PET-OMat-S (machine-learned potential) gives AlInGaBAs₄ (Pm) (under 3 GPa) a volume per atom of 21 Å^3/atom.
WC gives Li2HgGeS2Te2 (Fmm2) (remark: doubtful: the gap is so narrow that the bands may be inverted) a hole effective mass (harmonic mean over directions) of 0.665 m0.
HSE06 predicts that BaRh₂Sn (R-3m) has a volume per atom of 25 Å^3/atom.
r2SCAN+rVV10 gives Zr₃CdC (Pm-3m) a volume per atom of 19 Å^3/atom.
WC gives MgLa₂Y (P4mm) ((001)-plane biaxial strain: +1.6%) a DOS within ~0.2 eV of E_F of 1.371 states/eV per atom and a mean magnitude of the group velocity on the Fermi surface of 2.678 10⁵ m/s.
r2SCAN gives HfInSeS (R3m) a heat of formation of -1.2 eV atom⁻¹.
rev-vdW-DF2 gives hexagonal Sb₂Te ((0001)-plane biaxial strain: +3%) a volume per atom of 33 Å^3/atom.
Measurements on ScKF4 (C2/m) find a volume of 16.71 Å³/atom (293 K, diffraction). MS-PBEl predicts that ScKF₄ (P4/mmm) has a volume per atom of 14 Å^3/atom.
HSE06 gives PdAlO₂ (R-3m) (remark: without LO-TO splitting) a highest-frequency Γ mode without LO–TO splitting of 787 cm-1.
HSE06 gives ordered In₀.₂₅Ga₀.₇₅P₀.₅Sb₀.₅ (P-4m2) ((001)-plane biaxial strain: -1%) a minimum optical phonon frequency ω_min at the Γ point (imaginary modes negative) of 52.88 cm-1.
PET-OMat-S (machine-learned potential) predicts that MoTa2W3 (P-3m1) has a minimum optical phonon frequency ω_min at the Γ point (imaginary modes negative) of 137.4 cm-1.
r2SCAN predicts that Zr₃TaN (Pm-3m) has a volume per atom of 18 Å^3/atom.